Calculated properties

[r2SCAN] ordered MgS₀.₅Te₀.₅ in R3m, #160, +4.5% biaxial strain in the (0001) plane: lattice constant a = 4.461 Å, lattice constant c = 20.45 Å, density = 2.943 g/cm³, mean distance to the nearest neighbour = 2.572 Å, shortest distance from Te to its first shell of neighbours = 2.766 Å, longest distance from Te to its first shell of neighbours = 2.793 Å
[r2SCAN] ordered Ba₀.₅Sr₀.₅Ni₂ in Immm, #71: lattice constant a = 3.975 Å, lattice constant b = 6.885 Å, lattice constant c = 9.069 Å, density = 6.151 g/cm³, mean distance to the nearest neighbour = 2.598 Å
[r2SCAN] Ca2MgO3 in Immm: lattice constant a = 3.237 Å, lattice constant b = 4.675 Å, lattice constant c = 9.793 Å, density = 3.417 g/cm³, mean distance to the nearest neighbour = 2.243 Å, shortest distance from O to its first shell of neighbours = 2.195 Å
[PBEsol] zincblende AlAs, at 3 GPa: lattice constant a = 5.609 Å, density = 3.835 g/cm³, mean distance to the nearest neighbour = 2.429 Å, shortest distance from As to its first shell of neighbours = 2.429 Å, longest distance from As to its first shell of neighbours = 2.429 Å, change in volume = -3.750 %; vs observed: AlAs (zincblende, F-43m) at ambient pressure: a = 5.661 Å (298 K), density = 3.76 g/cm³
[r²SCAN+D3(BJ)] ordered In₀.₂₅Ga₀.₇₅Te₀.₇₅Se₀.₂₅ in P3m1, #156, +0.75% biaxial strain in the (0001) plane: lattice constant a = 4.089 Å, lattice constant c = 16.91 Å, density = 5.329 g/cm³, mean distance to the nearest neighbour = 2.593 Å, shortest distance from Se to its first shell of neighbours = 2.660 Å, longest distance from Se to its first shell of neighbours = 2.660 Å
[r2SCAN] In₅Ga₂As₃Sb₄ in R3m, #160: lattice constant a = 4.418 Å, lattice constant c = 75.97 Å, density = 5.529 g/cm³, mean distance to the nearest neighbour = 2.660 Å
[r2SCAN] HgZn₂SeTe₂ in P2, #3: lattice constant a = 4.172 Å, lattice constant c = 4.336 Å, density = 7.094 g/cm³, mean distance to the nearest neighbour = 2.629 Å, mean distance from Hg to its 4 nearest neighbours = 2.797 Å
[r2SCAN] VRu₂Zn in Fm3̄m, #225, at 10 GPa: lattice constant a = 5.889 Å, density = 10.36 g/cm³, mean distance to the nearest neighbour = 2.550 Å, mean distance from the V site to its 8 nearest neighbours = 2.550 Å
[r2SCAN] HfMoGe in Pnma, #62, +3% biaxial strain in the (100) plane: lattice constant a = 6.815 Å, lattice constant b = 3.636 Å, lattice constant c = 8.565 Å, density = 10.86 g/cm³, mean distance to the nearest neighbour = 2.659 Å, shortest distance from Mo to its first shell of neighbours = 2.607 Å
[r2SCAN] SrCa₃Pt in Pm3̄m, #221: lattice constant a = 5.717 Å, density = 3.582 g/cm³, mean distance to the nearest neighbour = 3.095 Å
[r²SCAN+D3(BJ)] 1T-NbTe₂, -0.5% uniaxial strain along [1-100]: lattice constant a = 3.675 Å, lattice constant c = 6.862 Å, density = 7.179 g/cm³, mean distance to the nearest neighbour = 2.793 Å, shortest distance from Nb to its first shell of neighbours = 2.793 Å, longest distance from Nb to its first shell of neighbours = 2.796 Å; vs observed: NbTe2 (P-3m1): a = 3.66 Å (nanostructure); unstrained NbTe2 (C2/m): density = 7.62 g/cm³
[r2SCAN] NiAuIn in Imma, #74: lattice constant a = 5.531 Å, lattice constant b = 6.640 Å, lattice constant c = 5.980 Å, density = 11.21 g/cm³, mean distance to the nearest neighbour = 2.627 Å, shortest distance from Ni to its first shell of neighbours = 2.627 Å
[r2SCAN] LuCoIrGe₂ in I4̄m2, #119, -1.5% biaxial strain in the (001) plane: lattice constant a = 3.932 Å, lattice constant c = 10.29 Å, density = 11.93 g/cm³, mean distance to the nearest neighbour = 2.510 Å, shortest distance from Co to its first shell of neighbours = 2.376 Å, longest distance from Co to its first shell of neighbours = 2.376 Å
[r2SCAN] TiCoSi in P4/nmm, at 15 GPa: lattice constant a = 3.514 Å, lattice constant c = 5.946 Å, density = 6.102 g/cm³, mean distance to the nearest neighbour = 2.348 Å, shortest distance from Si to its first shell of neighbours = 2.248 Å, longest distance from Si to its first shell of neighbours = 2.248 Å
[r2SCAN] Sc2GaAlN4 in C2/m, at 4 GPa: lattice constant a = 9.984 Å, lattice constant b = 3.062 Å, lattice constant c = 5.305 Å, density = 5.049 g/cm³, mean distance to the nearest neighbour = 2.115 Å, shortest distance from Ga to its first shell of neighbours = 2.132 Å
[r2SCAN] Rh₂CuGe in P4/mmm, #123: lattice constant a = 4.212 Å, lattice constant c = 2.961 Å, density = 10.81 g/cm³, mean distance to the nearest neighbour = 2.574 Å
[r2SCAN] Ba₂SrW₂O₉ in R3̄m, #166: lattice constant a = 5.663 Å, lattice constant c = 20.92 Å, density = 7.494 g/cm³, mean distance to the nearest neighbour = 2.081 Å, shortest distance from Ba to its first shell of neighbours = 2.828 Å, longest distance from Ba to its first shell of neighbours = 3.028 Å
[r2SCAN] β-BeO: lattice constant a = 4.612 Å, lattice constant c = 2.686 Å, density = 2.908 g/cm³, mean distance to the nearest neighbour = 1.614 Å, mean distance from O to its 4 nearest neighbours = 1.644 Å; vs observed: a = 4.75, c = 2.74 Å (β), density = 2.69 g/cm³ (β, tetragonal, theoretical density, high-temperature phase)
[r2SCAN] AgCd₂AlO₄ in I4̄2m, #121: lattice constant a = 5.116 Å, lattice constant c = 8.755 Å, density = 6.141 g/cm³, mean distance to the nearest neighbour = 1.950 Å, mean distance from Cd to its 4 nearest neighbours = 2.191 Å
[r2SCAN] Sc₃Pt₂Al in Immm, #71: lattice constant a = 3.586 Å, lattice constant b = 4.368 Å, lattice constant c = 14.49 Å, density = 8.080 g/cm³, mean distance to the nearest neighbour = 2.708 Å, mean distance from Al to its 12 nearest neighbours = 2.966 Å
[r2SCAN] Cr₂Ta₂C₃ in C2/m, #12, +2% biaxial strain in the (010) plane: lattice constant a = 10.54 Å, lattice constant b = 2.989 Å, lattice constant c = 5.251 Å, density = 10.69 g/cm³, mean distance to the nearest neighbour = 2.040 Å, shortest distance from Cr to its first shell of neighbours = 1.969 Å
[r2SCAN] IrNi₅ in Cmmm, #65: lattice constant a = 3.575 Å, lattice constant b = 10.65 Å, lattice constant c = 3.554 Å, density = 11.92 g/cm³, mean distance to the nearest neighbour = 2.486 Å, shortest distance from Ni to its first shell of neighbours = 2.463 Å
[r2SCAN] β-Ga₂Se₃, +1.5% biaxial strain in the (010) plane: lattice constant a = 6.824 Å, lattice constant b = 11.72 Å, lattice constant c = 6.794 Å, density = 4.854 g/cm³, mean distance to the nearest neighbour = 2.391 Å, shortest distance from Se to its first shell of neighbours = 2.342 Å; vs observed: Ga2Se3 (Cc): a = 6.661, b = 11.652, c = 6.649 Å (X-ray powder diffraction, on the paper's own axes)
[r2SCAN] Sc₃GeSe₂ in Immm, #71, -1.5% uniaxial strain along [100]: lattice constant a = 3.819 Å, lattice constant b = 5.472 Å, lattice constant c = 11.77 Å, density = 4.934 g/cm³, mean distance to the nearest neighbour = 2.700 Å, shortest distance from Se to its first shell of neighbours = 2.739 Å
[r²SCAN+D3(BJ)] MoBr₆ in P3̄1m, #162, at 3 GPa: lattice constant a = 6.094 Å, lattice constant c = 5.594 Å, density = 5.311 g/cm³, mean distance to the nearest neighbour = 2.447 Å, shortest distance from Br to its first shell of neighbours = 2.447 Å, longest distance from Br to its first shell of neighbours = 2.447 Å
[r2SCAN] rutile SnO₂ in P4₂/mnm, #136, +2.4% uniaxial strain along [001]: lattice constant a = 4.727 Å, lattice constant c = 3.285 Å, density = 6.820 g/cm³, mean distance to the nearest neighbour = 2.050 Å, shortest distance from O to its first shell of neighbours = 2.050 Å, longest distance from O to its first shell of neighbours = 2.090 Å; vs observed: unstrained SnO2 (rutile, P42/mnm): a = 4.737, c = 3.186 Å (low temperature), density = 6.85 g/cm³
[r2SCAN] ordered Mg₀.₅Zn₀.₅S₀.₅Se₀.₅ in R3m, #160, at 1 GPa: lattice constant a = 3.981 Å, lattice constant c = 39.18 Å, density = 3.720 g/cm³, mean distance to the nearest neighbour = 2.405 Å, shortest distance from Zn to its first shell of neighbours = 2.327 Å, longest distance from Zn to its first shell of neighbours = 2.445 Å
[r²SCAN+D3(BJ)] Sc₂CCl₂ in R3̄m, #166: lattice constant a = 3.424 Å, lattice constant c = 26.48 Å, density = 3.203 g/cm³, mean distance to the nearest neighbour = 2.428 Å, mean distance from Sc to its 6 nearest neighbours = 2.453 Å; vs observed: a = 3.435, c = 26.604 Å (3R)
[r2SCAN] GaAlNAs in P222₁, #17: lattice constant a = 5.030 Å, lattice constant b = 5.041 Å, lattice constant c = 5.064 Å, density = 4.801 g/cm³, mean distance to the nearest neighbour = 2.097 Å, shortest distance from Ga to its first shell of neighbours = 2.098 Å
[r2SCAN] CaH₂CdO₂Cl₂ in P3m1, #156: lattice constant a = 3.773 Å, lattice constant c = 10.02 Å, density = 3.462 g/cm³, mean distance to the nearest neighbour = 1.729 Å
[r²SCAN+rVV10] Sn2O3 in C2/m: lattice constant a = 14.51 Å, lattice constant b = 3.214 Å, lattice constant c = 7.874 Å, density = 6.061 g/cm³, mean distance to the nearest neighbour = 2.072 Å, β of the conventional cell = 121.6 °
[r2SCAN] TaCuAl in Imma, #74: lattice constant a = 4.915 Å, lattice constant b = 5.047 Å, lattice constant c = 6.926 Å, density = 10.50 g/cm³, mean distance to the nearest neighbour = 2.601 Å